Calculated properties

Na2BrI (Imma) was studied in MS0, where its volume equals 29.7 Å³ per atom. Within GGA-PBEsol, VMo2S4 (C2/m) is found to have a magnetic moment of 0.23 μB per atom. Within r²SCAN, ordered Zn0.8Hg0.2Se0.2Te0.8 (P1) (under biaxial strain of +2.4% in the (001) plane, other dimensions fixed) is found to have an electron effective mass of 0.08 electron masses. Within GGA-PBEsol, FeCo4Ni2 (R3m) ((0001) in-plane biaxial strain of -1.5%) is found to have a density of states within about 0.2 eV of the Fermi level of 1.113 states/eV per atom, a spin polarisation near the Fermi level of -53.55 %, a largest spin moment on one atom of 2.105 μB, an energy relative to the unstrained cell of 7.595 meV/atom and a mean in-plane stress, positive in tension of -7.895 GPa. Within GGA-PBEsol, Cs2TeI6 (Fm-3m) (remark: without LO-TO splitting) is found to have a highest zone-center phonon of 161 cm⁻¹. Within r²SCAN, CrAl (Fd-3m) is found to have a lattice constant a of 6.039 Å, a density of 4.763 g/cm³ and a mean distance to the nearest neighbour of 2.615 Å. K2TiN2 (P-3m1) was studied in r²SCAN, where its lattice constant a equals 3.175 Å, its lattice constant c equals 10.59 Å, its density equals 2.768 g/cm³, its mean distance to the nearest neighbour equals 2.309 Å, its shortest distance from K to its first shell of neighbours equals 2.597 Å and its longest distance from K to its first shell of neighbours equals 2.597 Å. PtAgF6 (C2/m) was studied in r²SCAN, where its shortest distance from Pt to another atom equals 1.933 Å. Within SCAN+rVV10, pseudobrookite-type Al2TiO5 is found to have a calculated band gap of 3.49 eV. Within MACE-MPA-0 (machine-learned potential), Sc2Rh4Pd2B (I4/mmm) is found to have a shear modulus (Hill average) of 65.65 GPa, a Young's modulus (Hill average) of 174.9 GPa, an elastic constant C11 of 278.2 GPa, an elastic constant C12 of 110.0 GPa, an elastic constant C13 of 137.4 GPa and an elastic constant C33 of 236.4 GPa. RbN3 (R-3m) was studied in GGA-PBEsol, where its elastic constant C33 equals 39.03 GPa, its elastic constant C44 equals 2.51 GPa, its Poisson's ratio (Hill average) equals 0.386, its longitudinal speed of sound in a polycrystal equals 3.032 km/s, its transverse speed of sound in a polycrystal equals 1.304 km/s and its elastic Debye temperature equals 154.1 K. Within GGA-PBEsol, LiAlSe2 (Fdd2) is found to have an onset of strong absorption (10 per μm) of 3.791 eV, a reflectance at 589 nm of 19.08 %, a refractive index at 589 nm of 2.551, an extinction coefficient at 589 nm of 0.000, a refractive index at 193 nm of 2.183 and an extinction coefficient at 193 nm of 1.949. Within Hartree-Fock, ordered PtSe0.125S0.875 (P1) (+1.6% strain applied along the [010] axis) is found to have a calculated band gap of 8.99 eV. Ta2IrO6 (P-3m1) was studied in HSE06, where its lowest optical phonon at the zone centre (negative if imaginary) equals 79.65 cm⁻¹. Within r2SCAN+rVV10, KNaMnCl6 (P312) (remark: doubtful) is found to have an electron effective mass of 3.27 electron masses. Within SevenNet-0 (machine-learned potential), LaH3 (P6_3/mmc) is found to have a formation energy of -0.64 eV per atom. IrB (Cmcm) ((010) in-plane biaxial strain of -1.5%) was studied in PBEsol+D3(BJ)+SOC, where its density of states within about 0.2 eV of the Fermi level equals 0.124 states/eV per atom, its energy relative to the unstrained cell equals 8.343 meV/atom and its mean in-plane stress, positive in tension equals -8.221 GPa. BaPbGe2O6 (Fm-3m) (cell parameters taken from SrPbGe2O6) was studied in MACE-MPA-0 (machine-learned potential), where its shear modulus (Hill average) equals 109.8 GPa, its Young's modulus (Hill average) equals 277.9 GPa, its elastic constant C11 equals 286.0 GPa, its elastic constant C12 equals 153.8 GPa, its elastic constant C44 equals 154.2 GPa and its Poisson's ratio (Hill average) equals 0.266. Within PET-MAD-S 1.6 (machine-learned potential), Ru2TaVO8 (Imm2) is found to have a volume of 10.6 Å³ per atom. Within GGA-PBEsol, Co3AuN (P-4m2) (remark: not the ground state) is found to have a magnetic moment of 0.00 μB per atom. W4MoGe3 (I4/mcm) was studied in PET-MAD-S 1.6 (machine-learned potential), where its lowest optical phonon at the zone centre (negative if imaginary) equals 81.78 cm⁻¹. Within r²SCAN, RuPt3 (P4/nmm) (pressure: 10 GPa) is found to have a density of states within about 0.2 eV of the Fermi level of 1.191 states/eV per atom. ε-In2S3 (+0.75% strain applied along the [0001] axis) was studied in HSE06, where its calculated smallest direct gap equals 1.677 eV, its hole mass (harmonic mean over directions) equals 0.657 m_e, its energy relative to the unstrained cell equals 0.320 meV/atom and its uniaxial stress, positive in tension equals 0.690 GPa. Experimentally, unstrained In2S3 (β, I41/amd) has a smallest direct gap of 2.03 eV (300 K, optical). ordered Cs0.5K0.5MgSb0.75As0.25 (I4mm) was studied in r²SCAN, where its bulk modulus equals 20 GPa. Cl (Cmce) was studied in HSE06+D3 (remark: without LO-TO splitting), where its highest zone-center phonon equals 560 cm⁻¹. In the lab, it shows a highest zone-centre phonon of 539 cm⁻¹ (Raman spectroscopy). Within r²SCAN, Ba3Mg4Zn2Sb6 (P31m) (-2.4% strain applied along the [11-20] axis) is found to have an electron effective mass of 0.32 electron masses. Within r²SCAN, ZrNiGe (Pnma) (-1% strain applied along the [010] axis) is found to have a lattice constant a of 6.578 Å, a lattice constant b of 3.841 Å, a lattice constant c of 7.355 Å, a density of 7.955 g/cm³, a mean distance to the nearest neighbour of 2.512 Å and a shortest distance from Zr to its first shell of neighbours of 2.744 Å. As measured, ZrNiGe (Pnma) has a = 6.553, b = 3.883, c = 7.36 Å (quoted from experiment, on the paper's own axes). Within r²SCAN, ZrRh6Al (P4/mmm) is found to have a lattice constant a of 5.489 Å, a lattice constant c of 3.847 Å, a density of 10.54 g/cm³, a mean distance to the nearest neighbour of 2.683 Å, a shortest distance from Rh to its first shell of neighbours of 2.643 Å and a longest distance from Rh to its first shell of neighbours of 2.847 Å. Within GGA-PBEsol, ZnFe2CrO6 (R3) is found to have a density of 5.684 g/cm³, a mean distance to the nearest neighbour of 1.899 Å, a lattice constant a of 4.912 Å, a lattice constant c of 13.63 Å and a mean distance from the Fe site to its 6 nearest neighbours of 1.961 Å. Within rev-vdW-DF2, rhombohedral graphite (C) (R-3m) is found to have a lattice constant a of 2.466 Å, a lattice constant c of 9.975 Å, a density of 2.279 g/cm³, a mean distance to the nearest neighbour of 1.424 Å, a shortest distance from C to its first shell of neighbours of 1.424 Å and a longest distance from C to its first shell of neighbours of 1.424 Å. As measured, it has a = 2.46, c = 10.06 Å (graphite, rhombohedral). As measured, C (phase not stated) has a density of 3.51 g/cm³. Within GGA-PBEsol, RhAgP2O8 (C2/m) (+3% biaxial strain in the (001) plane) is found to have a density of states within about 0.4 eV of the Fermi level of 0.527 states/eV per atom and a largest spin moment on one atom of 0.000 μB. Fe2Co2Al3Si (P4/mmm) (P4/mmm ordering, 8% unlike pairs) was studied in PET-OMat-S (machine-learned potential), where its formation energy equals -0.50 eV per atom.